Calculated properties

With HSE06, we obtain for a sheet of InGaSSe a calculated band-gap energy of 2.93 eV.
Calculations on Zr2GeSiO8 [I-4] (-3% uniaxial strain along [100], other dimensions held) with LDA (remark: doubtful) yield an effective mass of electrons of 1.59 m_e.
Calculations on monoclinic Sn<sub>2</sub>SiC<sub>3</sub> [Cm, #8] with PET-OMat-S (machine-learned potential) yield a volume of 17.4 Å^3/atom.
Calculations on trigonal CaH<sub>12</sub>O<sub>6</sub>Br<sub>2</sub> [P321, #150] (+0.5% strain applied along the [0001] axis) with MACE-MPA-0 (machine-learned potential) yield an E<sub>strain</sub> of 0.022 meV atom⁻¹ and a uniaxial tensile stress (negative in compression) of 0.126 GPa.
Calculations on monoclinic ordered GeSe<sub>0.5</sub>Te<sub>0.5</sub> [P2<sub>1</sub>/m, #11] (applied [010]–[100] shear of +2.4%) with HSE06@PBE yield a calculated E<sub>g</sub>^dir of 0.510 eV.
With WC, we obtain for InGa2N3 [R3] a calculated E<sub>g</sub>^dir of 0.679 eV.
With PBEsol, we obtain for tetragonal CoPd<sub>2</sub>NiAl<sub>4</sub> [I4mm, #107] a formation energy per atom of -0.72 eV atom⁻¹.
Calculations on B2 RuTa [Pm-3m] with PBEsol yield an electronic density of states near the Fermi level (within about 0.2 eV) of 1.496 states/eV per atom and a mean carrier speed at the Fermi energy of 3.475 10⁵ m/s.
With MACE-MPA-0 (machine-learned potential), we obtain for orthorhombic HfZrGe<sub>2</sub>O<sub>8</sub> [Pmm2, #25] (remark: doubtful: it includes the strain energy of another functional's geometry) a formation energy per atom of -2.48 eV atom⁻¹.
In experiments on unstrained ZnGeP2 (I-42d), the smallest direct gap is 2.34 eV (300 K, reflectance spectra). Calculations on chalcopyrite-type ZnGeP<sub>2</sub> (+1% strain applied along the [001] axis) with HSE06@PBE yield a calculated E<sub>g</sub>^dir of 2.142 eV.
With r²SCAN, we obtain for hexagonal Bi<sub>2</sub>GaInSe<sub>6</sub> [P-6m2, #187] a calculated band-gap energy of 0.16 eV.
Calculations on cubic Ti<sub>3</sub>NiSi<sub>8</sub> [Pm-3m, #221] with PBEsol yield an electronic density of states near the Fermi level (within about 0.4 eV) of 0.635 states/eV per atom.
With PBE, we obtain for rhombohedral ZnGeTi<sub>2</sub>O<sub>6</sub> [R3, #146] a volumetric mass density of 4.815 g cm⁻³, an average nearest-neighbour interatomic distance of 1.934 Å, a lattice parameter a of 5.194 Å and an average nearest-neighbor distance at the 6-coordinate Zn site of 2.195 Å.
Calculations on Zn2ZrTiO6 [R3] with LDA yield a calculated E<sub>g</sub>^dir of 3.198 eV.
When Sb2Se3 (Pnma) is measured, the volume is 27.09 Å³/atom (diffraction). Calculations on rhombohedral Sb<sub>2</sub>Se<sub>3</sub> [R-3m, #166] with PBEsol+D3(BJ) yield a volume of 24.7 Å^3/atom.
Calculations on rhombohedral ordered Sn<sub>0.2</sub>Si<sub>0.8</sub>C [R3m, #160] (+3% [11-20] uniaxial strain, lateral dimensions fixed) with PBEsol yield an effective mass of electrons of 0.38 m_e.
Calculations on cubic NiW<sub>2</sub> [Fm-3m, #225] with EAM (force field) yield a min. optical phonon freq. at Γ (imag. as negative) of 150.5 cm^-1.
In the lab, AgInTe2 (I-42d) shows a volume of 33.02 Å³/atom (diffraction). Calculations on chalcopyrite AgInTe<sub>2</sub> with r²SCAN+D4 yield a volume of 33.6 Å^3/atom.
With SevenNet-l3i5+D3(BJ) (machine-learned potential), we obtain for orthorhombic ordered Hf<sub>0.5</sub>Zr<sub>0.5</sub>O<sub>2</sub> [Pmmn, #59] a volume of 11.3 Å^3/atom.
With LDA, we obtain for CsRb [P4/mmm] (+3% biaxial strain in the (100) plane, other dimensions held) an electronic density of states near the Fermi level (within about 0.2 eV) of 1.012 states/eV per atom, a mean carrier speed at the Fermi energy of 4.614 10⁵ m/s, an E<sub>strain</sub> of 3.534 meV atom⁻¹ and a half-trace of the in-plane stress tensor (compression negative) of 0.196 GPa.
As measured, TaFe2 (P63/mmc) has a = 4.8, c = 7.84 Å (MgZn2 type (C14)). With PBE, we obtain for TaFe2 [P63/mmc] a lattice parameter a of 4.785 Å, a c-axis lattice parameter of 7.849 Å, a volumetric mass density of 12.49 g cm⁻³ and an average nearest-neighbour interatomic distance of 2.521 Å.
With PBEsol, we obtain for tetragonal ordered Hf<sub>0.5</sub>Ti<sub>0.5</sub>O<sub>2</sub> [P4/nbm, #125] ((001) in-plane biaxial strain of -1.6%) a volume of 10.0 Å^3/atom.
With AM05, we obtain for orthorhombic WTaAg<sub>2</sub> [Imm2, #44] (under 12 GPa) (remark: doubtful: the cells may differ in a second way, such as a distortion that only some of them made, so their differences needn't come from the stated change) an electronic density of states near the Fermi level (within about 0.2 eV) of 0.808 states/eV per atom and a mean carrier speed at the Fermi energy of 3.576 10⁵ m/s.
Calculations on orthorhombic GaAlNSb [Pmm2, #25] with PET-MAD-S 1.6 (machine-learned potential) yield a volume of 18.2 Å^3/atom.
Calculations on orthorhombic Fe<sub>2</sub>PtNi [Pmmm, #47] ((010) in-plane biaxial strain of +3%) with LDA yield an electronic density of states near the Fermi level (within about 0.2 eV) of 0.748 states/eV per atom, a mean carrier speed at the Fermi energy of 3.490 10⁵ m/s, a degree of spin polarisation around E<sub>F</sub> of -55.44 % and a highest spin moment of any atom of 2.692 Bohr magnetons.
Calculations on hexagonal HfCrN<sub>2</sub> [P-6m2, #187] (at the lattice parameters of HfMoN<sub>2</sub>) with PBEsol (remark: doubtful) yield an average nearest-neighbour interatomic distance of 2.168 Å and an average nearest-neighbor distance at the 6-coordinate Cr site of 2.107 Å.
Calculations on Sc2In2GaN5 [R3m] with PBEsol (remark: without LO-TO splitting) yield a highest optical phonon frequency at Γ of 626 cm^-1.
Calculations on hexagonal NbSiC<sub>2</sub> [P6<sub>3</sub>mc, #186] with PBEsol yield a formation energy per atom of 0.13 eV atom⁻¹.
With LDA, we obtain for tetragonal HgZn<sub>2</sub>SeTe<sub>2</sub> [I-4m2, #119] (remark: doubtful: the gap is so narrow that the bands may be inverted) an effective mass of electrons of 0.03 m_e.
With PBE, we obtain for L10 PtZn [P4/mmm, #123] an electronic density of states near the Fermi level (within about 0.2 eV) of 0.226 states/eV per atom and a mean carrier speed at the Fermi energy of 11.34 10⁵ m/s.
Calculations on trigonal MgCdZnTe<sub>3</sub> [P3m1, #156] with RPBE+D3 yield a calculated E<sub>g</sub>^dir of 1.043 eV.
With LDA, we obtain for orthorhombic Ag<sub>5</sub>BiS<sub>4</sub> [Cmc2<sub>1</sub>, #36] a calculated band-gap energy of 0.39 eV.